Calculated properties

With revPBE, we obtain for Zr2CN in C2/m (-0.8% uniaxial strain along [010]) a mean density of states in a window of roughly ±0.4 eV centred on E_F of 0.281 states/eV per atom.
With WC, we obtain for zinc-blende Si0.5Ge0.5 a computed min. direct gap of 1.476 eV.
Calculations on ordered W0.25Mo0.75Te2 in Imm2, no. 44 (at 6 GPa) with optB88-vdW yield an average volume per atom of 24 Å3/atom.
Calculations on ZrW2TiSi4 in Pmm2, no. 25 with GGA-PBEsol yield a mean density of states in a window of roughly ±0.2 eV centred on E_F of 0.416 states/eV per atom.
With HSE06@PBE, we obtain for ferroelectric orthorhombic zirconium dioxide a computed min. direct gap of 6.008 eV. Experimentally, ZrO2 (monoclinic, P21/c) has a smallest direct gap of 5.3 eV (electron energy loss spectroscopy).
Calculations on In4Ga4Se6TeS in Amm2, no. 38 (+2% uniaxial strain along [010]) with PET-OMAD-S (machine-learned potential) yield a strain-induced change in total energy of 0.973 meV per atom and an applied uniaxial stress (σ > 0 for tension) of 0.650 GPa.
With PET-OMat-S (machine-learned potential), we obtain for GaAlAsSb in P3m1 (+0.8% biaxial strain in the (0001) plane) an average volume per atom of 27 Å3/atom.
With GGA-PBE, we obtain for zinc-blende CdS in F-43m (-2% biaxial strain in the (001) plane) a computed band gap E_g of 1.0 eV. Experiment gives unstrained CdS (sphalerite, F-43m) a band gap of 2.4 eV.
With r²SCAN, we obtain for Ag6AsPS6 in R3, no. 146 (+2.4% uniaxial strain along [0001], other dimensions held) a mean NN distance of 2.311 Å, a shortest As nearest-neighbour distance of 2.285 Å and a maximum distance from As to its first-shell neighbors of 2.285 Å.
With GGA-PBEsol, we obtain for HfTi5N6 in C2/m, no. 12 (+0.8% uniaxial strain along [100]) a maximum distance from N to its first-shell neighbors of 2.182 Å and an average Poisson strain of -0.180 %.
With GGA-PBEsol, we obtain for Co2PtNiSi4 in Pm, no. 6 (at 4.5 GPa) a maximum distance from Si to its first-shell neighbors of 2.680 Å and a volume change of -2.114 %.
Calculations on SnPbGeSi in Pmm2 (-3% biaxial strain in the (001) plane) with GGA-PBEsol yield a mean density of states in a window of roughly ±0.4 eV centred on E_F of 0.110 states/eV per atom, a strain-induced change in total energy of 14.03 meV per atom and a direction-averaged in-plane stress σ_ip (positive for tension) of -2.588 GPa.